Simulation summary

GeSbTe (R-3m)
functional: rev-vdW-DF2
formation enthalpy: 0.0 eV per atom

SrRuPF (P4/nmm)
functional: r2SCAN+rVV10
formation enthalpy: -2.3 eV per atom

NaBaBr₃ (Pnma, orthorhombic)
functional: PBE0
DFT-PBE0 energy gap Eg: 6.36 eV

aluminum oxide hydroxide (R3m, rhombohedral)
functional: r2SCAN, at 0 K, by one route
spontaneous polarization Ps: 41.8 μC/cm²

K₄HfTe₄ (Pnma, orthorhombic)
functional: HSE
calculated minimum direct band gap: 3.28 eV

YAl₂Ge₂ (P3̄m1, trigonal)
functional: r²SCAN
cell volume per atom: 21 A^3/atom
experiment: volume 20.52 Å³/atom (diffraction)

Ge2ICl3 (Pm)
functional: r²SCAN
cell volume per atom: 36 A^3/atom

BaLaPt2 (P21/m)
functional: r²SCAN
net magnetization: 0.0 μB/atom

AgCuI₂ (P4̄m2, tetragonal)
functional: r2SCAN+D4, averaged at 300 K
average hole effective mass: 1.26 m_e

BeWN₂ (P6₃mc, hexagonal), element: Be
functional: r2SCAN, harmonic
1D u_rms(Be) at 298 K (r2SCAN): 0.074 Å

Si₃(BO₃)₄ (I4̄3d, cubic)
functional: HSE
calculated minimum direct band gap: 8.18 eV

BaSrAl4 (F-43m), wavelength: 633, thickness: 10
functional: PBE, from the optical spectrum
intraband plasma frequency: 4.69 eV